Calculated properties

Crystal & Symmetry & Case & Functional & Remark & Result & experiment \\
\hline
Ge2SbGaTe5 & P3m1, #156 & +2% biaxial (0001) strain at constant perpendicular cell length & rev-vdW-DF2 & - & mean distance to the nearest neighbour 2.954 Å; shortest distance from Sb to its first shell of neighbours 3.024 Å; longest distance from Sb to its first shell of neighbours 3.213 Å & - \\
Cr2SeTe & P3m1 & - & GGA-PBE & not the ground state & volume 20 Å³ per atom & - \\
InGaAsP & Cm, #8 & biaxially strained by -1% in the (010) plane & GGA-PBEsol & - & energy relative to the unstrained cell 2.199 meV/atom; mean in-plane stress, positive in tension -1.406 GPa & - \\
ruthenium platinum iridium silicide Ru2PtIrSi4 & Pm, #6 & - & PW91 & - & density of states within about 0.2 eV of the Fermi level 0.267 states/eV per atom & - \\
GeSb2STe3 & - & nanosheet, uniaxial strain of -1.6% parallel to the shortest primitive vector & GGA-PBEsol & - & mean distance to the nearest neighbour 2.865 Å; height between the outermost atoms 10.50 Å; shortest distance from Ge to its first shell of neighbours 2.763 Å; longest distance from Ge to its first shell of neighbours 2.780 Å; transverse strain in the plane 0.377 % & - \\
yttrium orthoaluminate (YAlO3) & Imma, #74 & biaxially strained by -1% in the (001) plane & GLLB-SC & - & mean electron effective mass 0.83 electron masses & - \\
magnesium cobalt vanadium oxide Mg2CoV2O8 & Cmce, #64 & - & PBE+U & - & theoretical gap between filled and empty bands at the mesh's k-points, which can be wider than the band gap (0 if under 0.1 eV) 2.52 eV & - \\
Cd3Zn3S5Se & Cm & - & GGA-PBEsol & - & volume 22 Å³ per atom & - \\
AlPO4 & I-4 & - & GGA-PBE & - & volume 16 Å³ per atom & AlPO4 (P3221): volume = 12.88 Å³/atom (298 K, diffraction) \\
platinum germanide Pt3Ge & Fm-3m, #225 & at p = 15 GPa & MACE-MPA-0 (machine-learned potential) & - & volume 15 Å³ per atom & - \\
tetragonal tungsten disilicide & - & - & GGA-PBEsol & - & volume 13 Å³ per atom & volume = 13.48 Å³/atom (diffraction) \\
GeSb2Se2Te2 & I-4m2, #119 & - & PET-MAD-S 1.6 (machine-learned potential) & - & volume 30 Å³ per atom & - \\
In2Ga4As5Sb & P3m1 & - & PBE+D3 & - & formation energy -0.2 eV per atom & - \\
lead sesquioxide (Pb2O3) & P21/c, #14 & under uniaxial strain of +3.6% in the [100] direction & PET-MAD-S 1.6 (machine-learned potential) & - & energy relative to the unstrained cell 6.903 meV/atom; uniaxial stress, positive in tension 3.880 GPa & - \\
dinickel boride (Ni2B) & I4/mcm, #140 & - & GGA-PBE & - & volume 9 Å³ per atom & volume = 8.82 Å³/atom (diffraction) \\
PrRu3B2 & P6/mmm & -2% biaxial strain in the (0001) plane & GGA-PBEsol & - & theoretical band gap 0.0 eV & - \\
GaB3Sb4 & Amm2, #38 & - & GGA-PBEsol & - & formation energy 0.4 eV per atom & - \\
high quartz (silica) & - & - & r2SCAN+D3(BJ) & - & volume 14 Å³ per atom & volume = 13.23 Å³/atom (diffraction) \\
hexagonal lithium iodate & - & biaxially strained by +2% in the (0001) plane & MACE-MPA-0+D3(BJ) (machine-learned potential) & - & volume 13 Å³ per atom & unstrained LiIO3 (P63): volume = 13.44 Å³/atom (diffraction) \\
lanthanum hexaboride (LaB6) & Pm-3m, #221 & - & r²SCAN & - & volume 10 Å³ per atom & volume = 10.26 Å³/atom (diffraction) \\
wurtzite magnesium oxide & - & - & GW (G₀W₀@PBE) & - & theoretical smallest direct gap 5.655 eV & MgO (Fm-3m): band gap = 7.6 eV \\
molybdenum trichloride (MoCl3) & - & nanosheet, strained +3.6% along both in-plane axes & GGA-PBE & - & largest spin moment on one atom 0.000 μB & - \\
AlB5As6 & P-62m, #189 & - & GFN1-xTB (tight binding) & doubtful: it relaxed to a cell whose proportions differ from the given one's by over 8% & mean electron effective mass 0.14 electron masses & - \\
copper aluminum gallium oxide Cu2AlGaO4 & P-3m1, #164 & -3% biaxial (0001) strain at constant perpendicular cell length & GGA-PBE & - & energy relative to the unstrained cell 23.60 meV/atom & - \\
vanadium platinum silicide VPt2Si3 & Pmc21, #26 & biaxially strained by +2% in the (001) plane & MACE-MPA-0 (machine-learned potential) & - & volume 15 Å³ per atom & - \\
niobium tungsten molybdenum selenide NbW2MoSe8 & P3m1, #156 & - & PBE+D3(BJ) & - & volume 20 Å³ per atom & - \\
chalcopyrite-type LiPN2 & - & -1.5% biaxial (001) strain at constant perpendicular cell length & GGA-PBE & - & mean distance to the nearest neighbour 1.750 Å; shortest distance from P to its first shell of neighbours 1.646 Å; longest distance from P to its first shell of neighbours 1.646 Å & - \\
tantalum niobium phosphide TaNb2P3 & Fdd2, #43 & - & DFT-LDA & - & theoretical band gap 0.0 eV & - \\
GeY2S4 & I-4m2, #119 & under uniaxial strain of +2.25% in the [001] direction & HSE06@PBE & - & theoretical band gap 1.9 eV & - \\
WNb & Pm-3m & - & GGA-PBE & without LO-TO splitting & highest zone-center phonon frequency 228 cm⁻¹ & - \\
calcium beryllium oxide CaBe3O8 & R-3, #148 & - & SevenNet-l3i5 (machine-learned potential) & - & formation energy -1.6 eV per atom & - \\
Al4P2AsSb & P-42m, #111 & - & SevenNet-0 (machine-learned potential) & - & bulk modulus 75 GPa & - \\